Calculated properties

PET-OMat-S (machine-learned potential) predicts that Zr3Mo4CrN8 (space group P3m1, no. 156) has an elastic modulus C44 of 177.0 GPa, a Poisson's ratio (Voigt–Reuss–Hill average) of 0.271, a polycrystalline longitudinal elastic wave velocity vl of 7.573 km s⁻¹, a S-wave velocity of the polycrystalline material of 4.245 km s⁻¹ and an elastic Debye temperature θD of 636.6 K.

DFT-PBE gives hcp hafnium a bulk modulus of 109 GPa. Experiment gives it a bulk modulus of 109 GPa (hcp, polycrystal, 298 K).

DFT-PBE predicts that Sn5Si7 (space group P3m1, no. 156) (biaxially strained by -1.6% in the (10-10) plane) has a volume per atom of 26.0 Å3/atom.

DFT-PBEsol gives Be3B2O6 (space group P42/mnm) (-2% uniaxial strain along [100]) a theoretical VBM–CBM gap of 7.46 eV.

rigid-ion Morse (force field) predicts that SrBaZr2O6 (space group P4/mmm, no. 123) has a volume per atom of 14.6 Å3/atom.

SevenNet-0 (machine-learned potential) predicts that monoclinic double perovskite barium neodymium niobate (space group C2/m, no. 12) has a volume per atom of 16.4 Å3/atom. Experiment gives it a volume of 15.69 Å³/atom (diffraction).

DFT (r2SCAN) gives PtNiGeSi (space group Pm) (-2% biaxial strain in the (010) plane) a DOS within ~0.2 eV of EF of 0.329 states/eV per atom.

DFT-PBEsol predicts that Cd4HgTe5 (space group R3m, no. 160) has an a-axis length of 4.598 Å, a c-axis lattice parameter of 56.20 Å, a mass per unit volume of 6.236 g/cm^3 and a mean nearest-neighbour (NN) spacing of 2.813 Å.